PBE run on ordered ZnSn0.5Ge0.5O3 [R3, no. 146], +1% biaxial strain in the (0001) plane finished: unit cell dimension a = 5.267 angstrom, c lattice constant = 13.99 angstrom, ρ = 6.197 g/cm³, mean distance to the closest neighbouring atom = 1.980 angstrom, minimum first-shell distance around Zn = 2.015 angstrom, d_max from Zn to its first coordination shell = 2.290 angstrom
PBE run on Mo3P [I-42m, no. 121], +1% biaxial strain in the (001) plane, other dimensions held finished: mean distance to the closest neighbouring atom = 2.488 angstrom, minimum first-shell distance around Mo = 2.457 angstrom, d_max from Mo to its first coordination shell = 3.226 angstrom
GLLB-SC run on ordered Ga0.5Al0.5As [P3m1, no. 156], on the lattice of GaAlP2 finished: harmonic mean of the directional hole effective masses = 0.252 mₑ
PET-OMAD-S (machine-learned potential) run on Zn2MgTe3 [Imm2, no. 44], +1% biaxial strain in the (001) plane finished: total energy per atom referenced to zero strain = 0.940 meV per atom, average in-plane stress (σxx + σyy)/2 (tensile > 0) = 0.505 GPa
PET-OMAD-S (machine-learned potential) run on WNbCN [Pmma, no. 51], -4.5% biaxial strain in the (001) plane finished: volume = 10 Å³/atom
LDA run on SnZrHfO6 [P3m1, no. 156], at 7.5 GPa finished: computed band gap Eg = 2.6 eV
PBEsol run on CuCo2S4 [Fd-3m], +1.6% biaxial strain in the (001) plane, other dimensions held finished: N(E) within ~0.4 eV of EF = 0.531 states/eV per atom
PET-OMAD-S (machine-learned potential) run on Al2PAs [Cc] finished: modulus of rigidity (Hill average) = 38.86 GPa, Hill-averaged Young's modulus = 99.55 GPa, highest phonon frequency at q = 0 for the cell used in the calculation = 422.5 cm^-1, total-energy difference E − E(ordered Cm) = -0.017 meV per atom
PW91 run on CsCl-type AuLi [Pm-3m, no. 221], +3% biaxial strain in the (111) plane finished: volume = 16 Å³/atom
PBEsol run on α-quartz SiO2 [P3221, no. 154], +1.2% uniaxial strain along [0001] finished: static εr = 5; vs measured: unstrained SiO2 (quartz, P3121): static permittivity 4.6 (at 1 kHz)
PET-MAD-S 1.6 (machine-learned potential) run on Pb5C3 [Pmm2, no. 25] finished: modulus of rigidity (Hill average) = 19.01 GPa, Hill-averaged Young's modulus = 51.33 GPa
PBE run on ordered Ge0.375Si0.625 [P3m1, no. 156] finished: computed band gap Eg = 0.5 eV
HSE03 run on SnMg2Br6, 2D sheet, -0.8% biaxial strain in its plane finished: computed band gap Eg = 3.4 eV
PET-OMat-S (machine-learned potential) run on K3ClBr2 [P-6m2] finished: volume = 36 Å³/atom
r2SCAN run on Al4Mo3Ti3 [Amm2, no. 38] (remark: doubtful: it includes the strain energy of another functional's geometry) finished: enthalpy of formation = -0.3 eV atom⁻¹
LDA run on TiNiGe2 [Pmn21], -0.75% biaxial strain in the (001) plane finished: volume = 14 Å³/atom
PBEsol run on ordered Si0.5Ge0.5 [P-3m1, no. 164], -1.5% uniaxial strain along [0001] (remark: without LO-TO splitting) finished: ω_max(Γ) = 486 cm^-1; vs measured: Si0.5Ge0.5 (diamond-type random alloy, Fd-3m): highest zone-centre phonon 490 cm⁻¹ (film, 300 K, Raman scattering)
PBE+U run on Fe2SnAgF9 [C2/c, no. 15] finished: enthalpy of formation = -2.4 eV atom⁻¹
PBE run on Al2CuO4 spinel (remark: not the ground state; doubtful: it includes the strain energy of another functional's geometry) finished: enthalpy of formation = -2.3 eV atom⁻¹; vs measured: formation enthalpy -1824 kJ/mol (powder, DSC of the reaction with CO)
rSCAN run on WTiCN [P3m1, no. 156], -3% uniaxial strain along [0001] finished: net magnetization = 0.2 μB/atom
PBE run on beta-GaAlO3 [C2/m], +3.6% biaxial strain in the (010) plane finished: total energy per atom referenced to zero strain = 28.06 meV per atom, average in-plane stress (σxx + σyy)/2 (tensile > 0) = 11.38 GPa
PBE run on Ru5MnNb2C2 [P4/mbm, no. 127] finished: unit cell dimension a = 9.415 angstrom, c lattice constant = 2.896 angstrom
PET-OMAD-S (machine-learned potential) run on ordered Sn0.75Si1.25GeC [P3m1, no. 156] finished: enthalpy of formation = 0.5 eV atom⁻¹
PBE run on ordered Hf0.5Zr0.5O2 [P-4m2, no. 115] finished: static εr = 138; vs measured: Hf0.5Zr0.5O2 (alloy): static permittivity 61 (10 nm film, 1 kHz, zero bias, oxygen-deficient (0.1 s ozone dose), mixed orthorhombic/tetragonal, small-signal capacitance)